Computed values

Calculations on Al2 Cu3 Ru3 (R-3m) with DFT (r2SCAN) yield a net spin moment of 0.37 μB/atom.
With hybrid DFT (HSE06), we obtain for Mn1 O6 V2 (C2/m) a net spin moment of 0.56 μB/atom.
With DFT-PBE, we obtain for Hf2 N3 V1 (I4/mmm) a net spin moment of 0.23 μB/atom.
Calculations on Co1 O2 Zn1 (R-3m) (initial structure: R-3m) with DFT-PBEsol yield a net spin moment of 0.75 μB/atom.
With DFT-PBEsol, we obtain for Nb1 O4 V1 (Cmmm) a net spin moment of 0.30 μB/atom.
Calculations on MnFe2 (Fmmm) (-3% biaxial strain in the (001) plane) with DFT (r2SCAN) yield a net spin moment of 1.81 μB/atom.
Calculations on Fe3CoPd4Ni4 (Pmm2) (-0.8% biaxial strain in the (001) plane) with DFT-PBEsol yield a net spin moment of 1.19 μB/atom.
With DFT (r2SCAN), we obtain for Co1 Mg1 O2 (R-3m) (P = 4 GPa) a net spin moment of 0.75 μB/atom.
With PBE+U, we obtain for Co2 F2 K2 O3 (Cm) a net spin moment of 0.00 μB/atom.
With PBE+U, we obtain for Ag2 F7 Fe1 Ni1 (Imma) a net spin moment of 0.27 μB/atom. When it is measured, the saturation moment per atom is 0.191 μB (weberite type).
Calculations on Fe1 K1 S2 (C2/c) with DFT-PBEsol yield a net spin moment of 0.00 μB/atom.
With DFT-PBEsol, we obtain for Fe2PtPdNi8 (P2/m) (+3% biaxial strain in the (001) plane) a net spin moment of 0.98 μB/atom.
With DFT (r2SCAN), we obtain for Cd1 Cs1 F6 V1 (Imma) a net spin moment of 0.00 μB/atom.
With AM05, we obtain for MnAu2 (I4/mmm) (at 10 GPa) a net spin moment of 1.32 μB/atom. When MnAu2 (tetragonal, I4/mmm) at ambient pressure is measured, the saturation moment per atom is 1.13 μB (in a saturating field, field-induced ferromagnetic state, fields up to 300 kOe, pulsed-field magnetization).
With DFT-PBEsol, we obtain for Co5 Re3 (Pmm2) a net spin moment of 0.60 μB/atom.
With DFT-PBEsol, we obtain for antiperovskite Mn3GaC a net spin moment of 0.80 μB/atom. Measurements on it find a saturation moment per atom of 0.852 μB (cubic perovskite, ferromagnetic cubic phase).
With DFT-PBE, we obtain for O4 Ti1 V1 (I-4m2) (-1% biaxial strain parallel to (110)) a net spin moment of 0.16 μB/atom.
With DFT (r2SCAN), we obtain for CoPd (R-3m) (at 3 GPa) a net spin moment of 1.10 μB/atom. Experiment gives CoPd (alloy, Fm-3m) at ambient pressure a saturation moment per atom of 1.165 μB (magnetic induction).
With DFT-PBE, we obtain for Co10 La1 Y1 (Pmmm) a net spin moment of 1.18 μB/atom.
With DFT-PBEsol, we obtain for Fe1 Mn2 Ni3 (Pmmm) (+2.25% shear, axes [010] and [100]) a net spin moment of 1.90 μB/atom.
Calculations on W6Co16Ge6Si (Fm-3m) with DFT-PBE yield a net spin moment of 0.00 μB/atom.
With DFT (LDA), we obtain for Mn2 O1 S1 (R-3m) (opposite spins on successive (10-10) layers) a net spin moment of 0.00 μB/atom.
Calculations on Ge1 Pt4 V1 (P-6m2) (+1.2% biaxial strain parallel to (0001)) with DFT (LDA) yield a net spin moment of 0.18 μB/atom.
With AM05, we obtain for Fe3 Mn1 (Cmmm) a net spin moment of 1.80 μB/atom.